Simulation summary

Hg3Cd3S2Se4 [#1] | rVV10 (remark: doubtful: it includes the strain energy of another functional's geometry) | alloy formation enthalpy from the Cc parent compounds Cd3SSe2 and Hg3SSe2: 0.513 meV atom⁻¹
Rh2SrP2 [#139] | PET-OMAD-S (machine-learned potential) | Hill shear modulus: 36.64 GPa | Young's modulus (Voigt–Reuss–Hill average): 95.66 GPa | C11: 181.5 GPa | C12: 83.26 GPa | C13: 49.50 GPa | C33: 83.94 GPa
HfGeO4 [Pmn21] | PET-OMat-S (machine-learned potential) (remark: without LO-TO splitting) | ω_max(Γ): 781 cm⁻¹
Cu3AgGe2S4Te2 [P1] | r²SCAN+D3(BJ) | mh* (harmonic average over directions): 0.252 m_0 | alloy formation enthalpy from the Imm2 parent compounds Ag2GeS2Te and Cu2GeS2Te: 3.751 meV atom⁻¹
Hf3Ba4O10 [#139], at 2 gigapascals | r2SCAN meta-GGA | lowest zone-centre optic mode frequency (negative when imaginary): 52.26 cm⁻¹ | direction-averaged optical dielectric constant: 4.218 | directionally averaged long-wavelength refractive index: 2.054 | signed birefringence (nε − nω): 0.010
ordered Mg0.2Cd0.8S0.2Se0.8 [#44] | PET-OMat-S (machine-learned potential) | average volume per atom: 28.5 A^3/atom
cubic barium zirconate, sheared by +3% between the [110] and [001] axes | r²SCAN+D3(BJ)-ATM | computed minimum vertical band gap: 3.799 eV [experimental value: unstrained BaZrO3 (cubic perovskite, Pm-3m): smallest direct gap 4.86 eV (UV-visible transmittance)]
Al2B2AsBi3 [C2] | r2SCAN meta-GGA | mean Al-site bond distance (CN = 4): 2.673 Å